Simulation summary

r²SCAN with independent particles and HSE06's gap predicts that olivine-type SnMg2Se4 (gap: HSE06, wavelength: 532, thickness: 500) has a spread of the onset of absorption between polarisations of 0.19 eV, an absorption coefficient at 532 nm of 0.00 per μm, a limiting solar efficiency of a film 500 nm thick of 13.7 % and an electronic permittivity by independent particles of 6.26.
r²SCAN+U with independent particles and r²SCAN+U's gap predicts that Pb2V3O9 in Cc (gap: own, wavelength: 589, thickness: 100) has a spread of the onset of absorption between polarisations of 0.27 eV, an absorption coefficient at 589 nm of 0.33 per μm, a limiting solar efficiency of a film 100 nm thick of 5.2 % and an electronic permittivity by independent particles of 5.71.
r²SCAN+U with independent particles and r²SCAN+U's gap gives Ga4Cu3NdO12 in Im-3, no. 204 a spread of the onset of absorption between polarisations of 0.00 eV, an electronic permittivity by independent particles of 7.57, an absorption coefficient at 589 nm of 51.82 per μm and a limiting solar efficiency of a film 30 nm thick of 21.94 %.
r²SCAN+U with independent particles and r²SCAN+U's gap gives NdCu3Fe4O12 in Im-3 a spread of the onset of absorption between polarisations of 0.00 eV, an electronic permittivity by independent particles of 10.77 and an absorption coefficient at 589 nm of 24.96 per μm.
r²SCAN+U with independent particles and r²SCAN+U's gap gives stranskiite (CuZn2As2O8) a spread of the onset of absorption between polarisations of 0.69 eV, an electronic permittivity by independent particles of 3.72, an absorption coefficient at 589 nm of 0.00 per μm and a limiting solar efficiency of a film 30 nm thick of 2.36 %.
r²SCAN+rVV10 with independent particles and HSE06's gap gives AgPbSbS3 in P21/c (gap: HSE06, wavelength: 589, thickness: 500) a spread of the onset of absorption between polarisations of 0.15 eV, an absorption coefficient at 589 nm of 1.10 per μm, a limiting solar efficiency of a film 500 nm thick of 19.6 % and an electronic permittivity by independent particles of 9.65.
r²SCAN with independent particles and HSE06's gap gives InAlS2 in P3m1 a spread of the onset of absorption between polarisations of 0.48 eV, an electronic permittivity by independent particles of 6.86, a limiting solar efficiency of a film 500 nm thick of 21.0 % and an absorption coefficient at 589 nm of 6.36 per μm.
r²SCAN+U with independent particles and HSE06's gap gives UNiBa2O6 in Fm-3m, no. 225 (gap: HSE06, wavelength: 218, thickness: 500) a spread of the onset of absorption between polarisations of 0.00 eV, an absorption coefficient at 218 nm of 48.06 per μm, a limiting solar efficiency of a film 500 nm thick of 0.0 %, an electronic permittivity by independent particles of 4.37 and a Abbe number of 28.6.
Experimentally, AlLaO3 (R-3c) has an electronic permittivity of 4.51 (perovskite, single crystal, FTIR reflectivity with factorized TO-LO fit). r²SCAN with independent particles and HSE06's gap predicts that rhombohedral perovskite AlLaO3 (gap: HSE06, wavelength: 589, thickness: 500) has a spread of the onset of absorption between polarisations of 0.08 eV, an absorption coefficient at 589 nm of 0.00 per μm, a limiting solar efficiency of a film 500 nm thick of 0.0 %, an electronic permittivity by independent particles of 4.07 and a Abbe number of 47.4.
r²SCAN with independent particles and G0W0's gap gives Nb2Ba2O7 in P-1, no. 2 (gap: G0W0, wavelength: 800, thickness: 500) a spread of the onset of absorption between polarisations of 0.07 eV, an absorption coefficient at 800 nm of 0.00 per μm, a limiting solar efficiency of a film 500 nm thick of 0.0 %, an electronic permittivity by independent particles of 3.31 and a Abbe number of 49.9.
r²SCAN with independent particles and HSE06's gap gives Sr2Sn in Pnma a spread of the onset of absorption between polarisations of 0.41 eV, an electronic permittivity by independent particles of 14.37, a limiting solar efficiency of a film 500 nm thick of 2.8 % and an absorption coefficient at 589 nm of 53.47 per μm.
r²SCAN with independent particles and HSEsol's gap gives Ag2CdSiTe3S in Cm (gap: own, wavelength: 589, thickness: 500) a spread of the onset of absorption between polarisations of 0.46 eV, an absorption coefficient at 589 nm of 7.05 per μm, a limiting solar efficiency of a film 500 nm thick of 25.8 % and an electronic permittivity by independent particles of 8.07.
r²SCAN+rVV10 with independent particles and HSE06's gap predicts that orthorhombic InS in Pnnm has a spread of the onset of absorption between polarisations of 0.33 eV, an electronic permittivity by independent particles of 8.14, a limiting solar efficiency of a film 500 nm thick of 9.7 % and an absorption coefficient at 589 nm of 0.00 per μm.
r²SCAN+rVV10 with independent particles and HSE06's gap predicts that BeLiRbTe2 in Cmme, no. 67 (gap: HSE06, wavelength: 589, thickness: 500) has a spread of the onset of absorption between polarisations of 0.08 eV, an absorption coefficient at 589 nm of 0.00 per μm, a limiting solar efficiency of a film 500 nm thick of 0.5 %, an electronic permittivity by independent particles of 5.15 and a Abbe number of 14.1.
r²SCAN+U with independent particles and r²SCAN+U's gap predicts that TiMnLiO4 in C2/c, no. 15 has a spread of the onset of absorption between polarisations of 0.14 eV, an electronic permittivity by independent particles of 5.14, an absorption coefficient at 589 nm of 2.03 per μm and a limiting solar efficiency of a film 50 nm thick of 7.0 %.
r²SCAN+U with independent particles and r²SCAN+U's gap predicts that Fe8CoZn3O16 in P-4m2, no. 115 has a spread of the onset of absorption between polarisations of 0.39 eV, an electronic permittivity by independent particles of 5.20, an absorption coefficient at 589 nm of 0.57 per μm and a limiting solar efficiency of a film 50 nm thick of 3.9 %.
r²SCAN with independent particles and HSEsol's gap predicts that SnIn4S8 in R3m, no. 160 (gap: own, wavelength: 589, thickness: 500) has a spread of the onset of absorption between polarisations of 0.04 eV, an absorption coefficient at 589 nm of 0.71 per μm, a limiting solar efficiency of a film 500 nm thick of 15.3 % and an electronic permittivity by independent particles of 6.46.
r²SCAN with independent particles and HSE06's gap predicts that Hf3Ca2O8 in C2/m, no. 12 (gap: HSE06, wavelength: 589, thickness: 500) has a spread of the onset of absorption between polarisations of 0.04 eV, an absorption coefficient at 589 nm of 0.00 per μm, a limiting solar efficiency of a film 500 nm thick of 0.0 %, an electronic permittivity by independent particles of 3.53 and a Abbe number of 46.6.
r²SCAN+rVV10 with independent particles and HSE06's gap gives InSiS3 in P-31m, no. 162 a spread of the onset of absorption between polarisations of 0.01 eV, an electronic permittivity by independent particles of 6.46, a limiting solar efficiency of a film 500 nm thick of 3.6 % and an absorption coefficient at 589 nm of 0.00 per μm.
r²SCAN with independent particles and HSE06's gap predicts that Ba2MgB2O6 in R-3m, no. 166 (gap: HSE06, wavelength: 420, thickness: 500) has a spread of the onset of absorption between polarisations of 0.21 eV, an absorption coefficient at 420 nm of 0.00 per μm, a limiting solar efficiency of a film 500 nm thick of 0.0 %, an electronic permittivity by independent particles of 3.18 and a Abbe number of 59.8.
r²SCAN+rVV10 with independent particles and HSE06's gap gives RhAgRb2Br6 in P-3m1, no. 164 a spread of the onset of absorption between polarisations of 0.18 eV, an electronic permittivity by independent particles of 4.05, a limiting solar efficiency of a film 500 nm thick of 13.5 % and an absorption coefficient at 589 nm of 0.00 per μm.
r²SCAN with independent particles and G0W0's gap gives Si2BP in P2221 a spread of the onset of absorption between polarisations of 0.39 eV, an electronic permittivity by independent particles of 10.58, a limiting solar efficiency of a film 500 nm thick of 14.2 % and an absorption coefficient at 589 nm of 2.01 per μm.
r²SCAN+U with independent particles and r²SCAN+U's gap gives Cu2VO7As in Cc, no. 9 a spread of the onset of absorption between polarisations of 0.10 eV, an electronic permittivity by independent particles of 4.41, an absorption coefficient at 589 nm of 0.00 per μm and a limiting solar efficiency of a film 30 nm thick of 4.44 %.
r²SCAN+rVV10 with independent particles and HSE06's gap predicts that CuBiP2Te6 in R-3, no. 148 (gap: HSE06, wavelength: 589, thickness: 500) has a spread of the onset of absorption between polarisations of 0.25 eV, an absorption coefficient at 589 nm of 25.74 per μm, a limiting solar efficiency of a film 500 nm thick of 24.7 % and an electronic permittivity by independent particles of 14.28.